1. monoclinic Al2Ti2O7 (C2/c, no. 15), at 12 GPa: TM cell volume per atom 10.2 Å³/atom
2. In4P2BiSb (Pm), Pm order with 50% unlike pairs: DFT (PBEsol) cell volume per atom 30.5 Å³/atom
3. rhombohedral SrVF6 (R-3m, no. 166): ωB97X cell volume per atom 12.8 Å³/atom
4. monoclinic Fe4CoSe8 (C2/m, no. 12): r2SCAN meta-GGA cell volume per atom 18.1 Å³/atom
5. trigonal NiCuAl4 (P3m1, no. 156), -1% biaxial strain in the (10-10) plane: PET-OMat-S (machine-learned potential) cell volume per atom 14.0 Å³/atom
6. orthorhombic AgSn (Cmcm, no. 63): r2SCAN meta-GGA cell volume per atom 22.1 Å³/atom
7. Ta2Ge3 (C2/m): r2SCAN meta-GGA cell volume per atom 16.5 Å³/atom
8. NiGe (F-43m): MACE-MPA-0 (machine-learned potential) cell volume per atom 19.3 Å³/atom [measured: NiGe (Pnma): volume = 13.40 Å³/atom (diffraction)]
9. tetragonal V2NbGa2 (P4/mbm, no. 127), -2.4% uniaxial strain along [110]: r2SCAN meta-GGA cell volume per atom 14.7 Å³/atom
10. LiLa2RuO6 (P21/c), +2.4% biaxial strain in the (001) plane: DFT (PBEsol) cell volume per atom 12.4 Å³/atom [measured: unstrained LiLa2RuO6 (P21/c): volume = 12.20 Å³/atom (diffraction)]
11. hexagonal HfNiAl (P-62m, no. 189), -1.2% uniaxial strain along [1-100]: CHGNet 0.3.0 (machine-learned potential) (remark: doubtful: it relaxed to a cell whose proportions differ from the given one's by over 8%) cell volume per atom 15.6 Å³/atom
12. hexagonal Mn (P63/mmc, no. 194): DFT (PBEsol) cell volume per atom 10.4 Å³/atom [measured: Mn (I-43m): volume = 12.21 Å³/atom (298 K, diffraction)]